Simulation summary

formula  space group  system  theory  remark  result  experiment
GdCuF6  R-3m, no. 166  -  PBEsol+SOC  doubtful: the gap is so narrow that the bands may be inverted  mean electron mass 1.07 m_e  -
Ti3Sn  Cmcm, no. 63  -  r²SCAN  -  longest distance from Sn to its first shell of neighbours 3.055 Å  -
WMoPt2  P4/mmm, no. 123  -  r²SCAN  -  density of states within about 0.2 eV of the Fermi level 0.735 states/eV per atom; mean Fermi velocity 4.534 10⁵ m/s; shear modulus (Hill average) 153.4 GPa; Young's modulus (Hill average) 394.4 GPa; elastic constant C12 80.14 GPa; elastic constant C13 208.9 GPa  -
Hg2Cd3SSe4  R3m  -  Stillinger-Weber (force field)  -  volume 27.2 Å³/atom  -
Al3B3N3SbP2  P31m, no. 157  (0001)-plane biaxial strain: -0.75%  HSE  -  volume 12.1 Å³/atom  -
Cd7HgSeTe7  Pmm2, no. 25  -  Stillinger-Weber (force field)  without LO-TO splitting  top optical phonon 221 cm-1  -
silver arsenate  P-43n, no. 218  under 4 GPa  SG4  -  volume 13.6 Å³/atom  Ag3AsO4 (P-43n) at ambient pressure: volume = 14.31 Å³/atom (diffraction)
Ti2Al2C3  C2/m, no. 12  under +4.5% shear between [001] and [010]  r²SCAN  -  density of states within about 0.2 eV of the Fermi level 0.334 states/eV per atom; energy relative to the unstrained cell 8.009 meV/atom; shear stress 5.034 GPa  -
Pb2MgCdSn2Se6  C2, no. 5  (010)-plane biaxial strain: -1.5%  HSE  -  calculated band gap 0.48 eV  -
TiVPtS6  Cm, no. 8  (010)-plane biaxial strain: -3%  BEEF-vdW  -  largest spin moment on one atom 1.024 μB; energy relative to the unstrained cell 8.550 meV/atom; mean in-plane stress, positive in tension -2.163 GPa  -
CoPdAs  Pnma, no. 62  -  r²SCAN  -  density of states within about 0.4 eV of the Fermi level 0.480 states/eV per atom; energy relative to the P4/nmm structure 40.37 meV/atom  -
Ba2PtPdPb4  Amm2, no. 38  -  vdW-DF-C09  doubtful: it includes the strain energy of another functional's geometry  energy of formation -0.58 eV/atom  -
Ru2Ir9Co  P4/mmm, no. 123  (100)-plane biaxial strain: -0.5%  GGA-PBEsol  -  density of states within about 0.4 eV of the Fermi level 0.983 states/eV per atom; spin polarisation near the Fermi level -0.43 %; energy relative to the unstrained cell 1.473 meV/atom; mean in-plane stress, positive in tension -3.422 GPa  -
Co2Ni2IrAl5  P2/m  -  GGA-PBEsol  -  volume 11.9 Å³/atom  -
TiRu4Al3  Cmmm, no. 65  -  r²SCAN  -  energy relative to the I4/mmm order 2.614 meV/atom  -
MgPbSn2Te4  Imma, no. 74  Imma ordering, 46% unlike pairs  GAM  -  volume 34.9 Å³/atom  -
hafnium silicate  I4_1/amd, no. 141  [001] axis strained uniaxially by +1%  GGA-PBEsol  -  energy relative to the unstrained cell 1.272 meV/atom; uniaxial stress, positive in tension 3.862 GPa  -
Sr3MnBi2O9  P-3m1  -  SevenNet-0 (machine-learned potential)  -  volume 14.6 Å³/atom  -
KTlAu2I4  I222, no. 23  (010)-plane biaxial strain: -3.6%  HSE  -  calculated band gap 3.52 eV  -
Mn3Pt4Cu  P4/mmm, no. 123  -  GGA-PBEsol  not the ground state  density 14.94 g/cm³; mean distance to the nearest neighbour 2.649 Å; lattice constant a 2.830 Å; lattice constant c 14.00 Å; mean distance from the Mn site to its 12 nearest neighbours 2.722 Å  -
RuCoNiCu2Al5  Amm2  -2.4% uniaxial strain along [001]  GGA-PBEsol  -  lattice constant a 3.019 Å; lattice constant b 4.069 Å; lattice constant c 19.93 Å; density 6.521 g/cm³; mean distance to the nearest neighbour 2.480 Å; shortest distance from Co to its first shell of neighbours 2.424 Å  -
Co5In2Ni  R3m, no. 160  (10-10)-plane biaxial strain: +1%  PBEsol+DMFT  -  largest lasting moment of a d shell in the paramagnet 1.212 μB; largest instantaneous moment of a d shell 1.752 μB; mass enhancement of the quasiparticles 2.786  -
Tl2SnF6  Fm-3m, no. 225  -  GGA-PBEsol  -  calculated smallest direct gap 4.286 eV  -
MnZn3Te2Se2  Cmm2, no. 35  -  r²SCAN  not the ground state; without LO-TO splitting  top optical phonon 239 cm-1  -